Calculated properties

1. LuMoO4 [C2/c, no. 15]: r²SCAN+U+rVV10, with HSE06's ε∞ highest Γ-point phonon frequency including LO–TO splitting 851 cm^-1
2. CuGaCl4 [P-42c, no. 112]: r²SCAN+rVV10 average volume per atom 24 A^3/atom [measured: volume 24.90 Å³/atom (288 K, diffraction)]
3. YCuW2O8 [P2/c]: hybrid DFT (HSE06) net magnetic moment μ 0.0 μ_B/atom
4. BaHgO2 [R-3m, no. 166], (11-20) slab: DFT (r2SCAN) surface formation energy 0.4 J m⁻²
5. zincblende magnesium telluride: AMSET without the carriers' screening of phonons (r²SCAN's bands fitted to HSE06's, with spin-orbit coupling) μ_n at 600 K from AMSET 81 cm2/V·s, AMSET-calculated power factor (PF) at 600 K, maximised over electron concentration 9.2 μW/(cm K²), thermoelectric power from AMSET for 10¹⁹ electrons/cm³ at 600 K -216 μV/K, peak n-type ZT at 600 K with an assumed lattice thermal conductivity 0.27, second-best-axis μ_n at 600 K computed with AMSET 81 cm2/V·s, polar optical phonon scattering rate of electrons in the pure crystal at 600 K 96.9 per ps
6. alpha-zinc metaphosphate [C2/c, no. 15]: DFT (r2SCAN) elastic shear modulus 45 GPa, Young's modulus (Y) 116 GPa
7. Zn4BeS5 [I-4m2, no. 119]: the Bethe-Salpeter equation for an X-ray absorption spectrum (on r²SCAN's bands) Be K-edge XANES first-peak cross section (BSE) 10.4 Mb
8. La3ScO6 [R-3, no. 148]: derived from first-order quasi-harmonic phonons in HSE06 (with r²SCAN's k-mesh correction) abs(mean α_L − 17 × 10⁻⁶/K) at 300 K (HSE06) 9.15 10⁻⁶/K
9. MgNiSi2O6 [C2/c, no. 15], temperature: 300: Boltzmann equation in PET-OMat, on a structure that the potential relaxed and DFT didn't (remark: without scattering by spins) κ_L along b at 300 K (BTE, MLIP) 8.58 W m-1 K-1, lattice thermal conductivity κ_L in the c direction at 300 K from the phonon BTE with a machine learning interatomic potential 12.22 W m-1 K-1
10. Sc3AsTe3 [Pm-3m]: HSE06 with spin-orbit coupling HSE06 band gap reduction due to spin-orbit coupling 0.00 eV
11. rooseveltite (bismuth(III) arsenate), (001) slab: DFT (r2SCAN) surface formation energy 0.5 J m⁻²
12. SrTb2Se4 [Pnma]: hybrid DFT (HSE06) (remark: 4f levels left out) theoretical lowest direct bandgap 2.18 eV
13. Ta6Nb5Rh [Immm, no. 71]: DFT (PBEsol) average volume per atom 17 A^3/atom
14. Zn4SeS3 [R3m]: an optimally tuned hybrid with spin-orbit coupling theoretical VBM–CBM gap 3.3 eV
15. Nb4Ru [C2/m]: DFT (r2SCAN) Fermi velocity (RMS average) 5.63 10⁵ m/s, ω_p (E ∥ a) 6.03 eV, ω_p,b 5.33 eV, c-axis plasma frequency 6.29 eV
16. Cu2MgSiSe4 [Pmn2_1, no. 31]: strained cells' levels (r²SCAN, without spin-orbit coupling) electron deformation potential 5.9 eV
17. Ta5W11 [Pm, no. 6]: r²SCAN, from the optical spectrum ħω_p (Drude) 6.53 eV
18. Sc2CuS [Cmcm, no. 63]: Boltzmann equation in r²SCAN ratio of coherence conductivity κ_c to total lattice thermal conductivity κ_L at 300 K (BTE with the r2SCAN functional) 2.54 %, average frequency-normalised phonon linewidth at 300 K (Boltzmann transport, r2SCAN) 1.02 %
19. 2H-YCuO2 [P6_3/mmc, no. 194]: r²SCAN+rVV10 bulk modulus B 131 GPa
20. B20 osmium monosilicide: DFT (r2SCAN) crystal density 13.46 g/cm^3, signed distance to the hull of all other phases (positive above) -2 meV atom⁻¹, cohesive energy (E_coh) 6.77 eV atom⁻¹ [measured: density 13.71 g/cm³ (FeSi type)]
21. Ga4AsP3 [P-43m, no. 215]: DFT (r2SCAN) κ_L along a at 300 K (BTE, r2SCAN) 50.47 W m-1 K-1, κ_ph(300 K) parallel to b from the Peierls–Boltzmann equation at the r²SCAN level 50.47 W m-1 K-1, phonon thermal conductivity along the c axis at 300 K from r2SCAN Boltzmann transport calculations 50.47 W m-1 K-1, thermal-conductivity-weighted median phonon mean free path at 300 K from r2SCAN BTE calculations 372.1 nm, direction-averaged phonon thermal conductivity of the isotopically pure crystal at 300 K from the Boltzmann transport equation with r2SCAN 52.54 W m-1 K-1, r2SCAN BTE 4ph share of heat-carrying phonon scattering at T = 300 K 9.2 %
22. YAgSi [P-62m, no. 189]: PBEsol with the coupling to phonons γ 1.29 mJ/(mol K²)
23. Mg3TeO6 [R-3], temperature: 300, mass of: Mg, mass: 164.9: Boltzmann equation in r²SCAN, with Mg's mass set to 164.9 Tr(κ_ph)/3 at T = 300 K from the phonon Boltzmann equation at the r2SCAN level, with one atomic species assigned a different mass 6.55 W m-1 K-1, r2SCAN Boltzmann-transport lattice thermal conductivity κ_l along the best-conducting direction at 300 K after mass substitution on one element 6.80 W m-1 K-1, lattice thermal conductivity along the least conductive direction at 300 K (BTE, r2SCAN, one element's atomic mass modified) 6.07 W m-1 K-1, lattice thermal conductivity anisotropy κ_max/κ_min at 300 K with one element's mass changed (BTE, r2SCAN) 1.12, κ_lat (avg., isotopically pure, 300 K, r2SCAN-BTE, mass of one element modified) 6.69 W m-1 K-1, average phonon linewidth-to-frequency ratio at 300 K from the r2SCAN Boltzmann transport equation with the mass of one element modified 2.20 %
24. HfTi2N3 [Immm]: DFT (r2SCAN) smallest principal value of ħω_p 6.13 eV, ratio of the second-largest to the largest principal plasma energy 0.88, solar absorptance of a flat surface 24 %, daylight transmittance at a film thickness of 10 nm 69 %, plasmonic figure of merit −ε′/ε″ at 633 nm 3.46, reflectance (633 nm) 85 %